Calculated properties

crystal; symmetry; system; functional; result; observed
Nb3CN2; Immm; (001) surface, 9.5 Å film; DFT-LDA; work function φ 3.83 eV; -
CoPd3 (111); No. 221; 6.7 Å thick layer; DFT (PBE); surface energy per unit area 1.36 J/m²; -
ordered In0.25Ga0.75Se; No. 6; -; PET-OMat-S+D3(BJ) (machine-learned potential); heat of formation -0.53 eV/atom; -
Li3NbTeS3; R3m; -; DFT (PBE); "directional harmonic mean hole mass ⟨1/mh*⟩⁻¹ 1.865 m₀; arithmetic mean of the Voigt and Reuss shear moduli 6.11 GPa; Hill-averaged Young's modulus 15.27 GPa; highest Γ-point phonon frequency of the simulation cell 463.7 cm-1; ΔE_mix vs. P-43m Li3NbS4 and P-43m Li3NbTe4 -9.335 meV per atom; Hill-averaged Poisson ratio 0.250"; -
HfZrC2; P-6m2; -; DFT (PBEsol); average volume per atom 12.4 Å³/atom; -
Al3PAs2 (11-20); No. 156; 9.9 Å thick layer; HSEsol; theoretical lowest direct band-gap energy E_dir 1.726 eV; -
ordered Mg0.5Zn0.5O; No. 38; V_O^× (site 6 of 6), 24-atom host supercell; HSE06@PBE; "theoretical max. energy gap near EF 2.291 eV; theoretical electronic gap between occupied and empty levels 2.291 eV"; Mg0.5Zn0.5O (alloy, P63mc): band gap = 4.5 eV (film)
Pb3Cd2Te5; C2/m; In substituting for Cd, 16.7% In; DFT (PBEsol); theoretical electronic gap between occupied and empty levels 0.000 eV; -
Ga2AlAs2Sb; P3m1; -; HSE06+D3(BJ); theoretical energy gap 0.50 eV; -
sodium antimonide (Na3Sb); No. 71; -; PBE0@PBE; theoretical energy gap 1.63 eV; Na3Sb (α, P63/mmc): band gap = 1.1 eV
ZrMo2N3 (010); No. 36; 7.5 Å thick layer; r2SCAN meta-GGA; near-Fermi-level density of states (DOS, window half-width ≈ 0.2 eV) 0.548 states/eV per atom; -
SrInSn; No. 194; -; DFT (PBEsol); average volume per atom 30.4 Å³/atom; -